Computed values

CdNiCr2O6 (space group P1) by PBE+U → calculated E_CBM − E_VBM over the mesh k-points only (may exceed the true E_g, taken as 0 if below 0.1 eV) 0.74 eV
ZnSiO3 (space group R32), +3.6% uniaxial strain along [0001] by rigid-ion Morse (force field) → ΔE vs. the undeformed cell 15.20 meV per atom, uniaxial stress σ (positive in tension) 15.08 GPa
moncheite (PtTe2), -1% (10-10) biaxial strain by MACE-MPA-0 (machine-learned potential) → lowest q = 0 optical phonon frequency ν_opt (minus sign if imaginary) 98.38 cm-1
CuGaSi2O6 (space group C2/c) by DFT-PBEsol → cell volume per atom 13.7 Å³ per atom
GaAs (space group F-43m), with the lattice vectors of GaP by DFT-PBE → calculated minimum direct band gap 1.441 eV; vs experiment: unstrained GaAs (F-43m): band gap 1.43 eV (bulk)
Na9Ga4 (space group Cmcm), with the lattice vectors of Na9Sn4 by DFT (r2SCAN) → density of states within about 0.4 eV of the Fermi energy 0.433 states/eV per atom
NaPtVF6 (space group P42nm) by PBE+U → cell volume per atom 14.0 Å³ per atom
fct FePt by DFT-PBE → density of states within about 0.2 eV of the Fermi energy 0.624 states/eV per atom, ⟨v_F⟩ 5.198 10⁵ m/s, spin polarization near E_F -36.26 %, maximum spin magnetic moment on a single atom 2.841 μ_B; vs experiment: ordered moment 2.8 μB (for Fe, by neutron diffraction, on a bulk sample)
Sb2Se2Te, sheet, in-plane strain: +4.5%, biaxial by rev-vdW-DF2 (remark: doubtful) → electron affinity (EA) 4.20 eV
CsInMoS4 (space group F-43m) by DFT-PBEsol → lowest q = 0 optical phonon frequency ν_opt (minus sign if imaginary) -74.54 cm-1
Ni (space group Fm-3m) by DFT-PBE → cell volume per atom 10.9 Å³ per atom; vs experiment: volume 10.94 Å³/atom (293 K, diffraction)
Pr2O3 (space group P-3m1), ε_[0001] = -1%, uniaxial by SevenNet-0 (machine-learned potential) → cell volume per atom 16.1 Å³ per atom; vs experiment: unstrained Pr2O3 (P321): volume 15.40 Å³/atom (diffraction)
δ-TiN by LAK → cell volume per atom 9.8 Å³ per atom; vs experiment: volume 9.51 Å³/atom (diffraction)
TlInBi2 (space group P4/mmm) by DFT-PBE → density of states within about 0.2 eV of the Fermi energy 0.586 states/eV per atom
In3Al2BN6 (space group P31m) by PET-OMat-S (machine-learned potential) → cell volume per atom 12.3 Å³ per atom
NiAg7 (space group Cmmm) by PET-OMat-S (machine-learned potential) → enthalpy of formation 0.09 eV atom⁻¹
CuInSe2 (space group Pmn21), +1% biaxial strain in the (010) plane by DFT-PBE → lattice constant a 4.234 Å, b lattice parameter 8.301 Å, lattice constant c 5.901 Å, crystallographic density D_x 5.385 g/cc, average nearest-neighbor distance 2.500 Å, shortest Se nearest-neighbour distance 2.445 Å; vs experiment: unstrained CuInSe2 (I-42d): density 5.75 g/cm³
WMoS2Te2 (space group P-6m2), (0001) in-plane biaxial strain of +1.6%, no out-of-plane cell relaxation by rVV10 → calculated E_gap 0.00 eV
ZrSi2O6 (space group C222) by SevenNet-l3i5 (machine-learned potential) → cell volume per atom 17.6 Å³ per atom
LaAgOSe (space group P3m1) by SevenNet-l3i5+D3(BJ) (machine-learned potential) → shear modulus (VRH average) 11.65 GPa, modulus of elasticity (Hill average) 32.99 GPa, second-order elastic constant C11 88.93 GPa, second-order elastic constant C12 70.97 GPa, second-order elastic constant C13 35.32 GPa, second-order elastic constant C33 127.8 GPa
LiHgAs3O6 (space group R3) by MACE-MPA-0 (machine-learned potential) (remark: without LO-TO splitting) → top zone-centre optical mode 780 cm-1
zinc-blende GaN, uniaxially strained by +2.25% along [001], zero transverse strain by GW (G0W0 from PBE) → calculated minimum direct band gap 2.183 eV; vs experiment: unstrained GaN (zincblende, F-43m): band gap 3.3 eV (0 K, direct)
ZrPtSe4 (space group P2/m), at 3 GPa by PBE+D3(BJ) → calculated E_gap 0.00 eV
L10 CoNi, under an applied pressure of 5 GPa by DFT-PBEsol → cell volume per atom 10.2 Å³ per atom
CoPt2RuSi4 (space group Pm), under an applied pressure of 6 GPa by DFT (LDA) → calculated E_gap 0.00 eV
InSc4N5 (space group I4/m) by r2SCAN+D3(BJ)-ATM → enthalpy of formation -1.78 eV atom⁻¹
KNaSe (space group P4/nmm), on the lattice of NaAgSe by PBEsol0 → calculated E_gap 4.51 eV
Y3VCo8 (space group R3m) by DFT-PBE → cell volume per atom 14.6 Å³ per atom
BaPbTiSnO6 (space group P42/mmc) by SevenNet-l3i5+D3(BJ) (machine-learned potential) → enthalpy of formation -2.33 eV atom⁻¹
WPt (space group Pmma) by DFT (r2SCAN) → lattice constant a 4.491 Å, b lattice parameter 2.742 Å, lattice constant c 4.974 Å, crystallographic density D_x 20.55 g/cc, average nearest-neighbor distance 2.742 Å, shortest Pt nearest-neighbour distance 2.742 Å
Ta3NbO10 (space group Pm), under +3% shear between [100] and [001] by DFT-PBE (remark: doubtful: the differences between the cells may be largely numerical noise or rounding) → direction-averaged hole mass m_h (harmonic mean) 2.168 m_0
YAl3O6 (space group R3), ε_[0001] = -1.2%, uniaxial by DFT (LDA) (remark: without LO-TO splitting) → top zone-centre optical mode 770 cm-1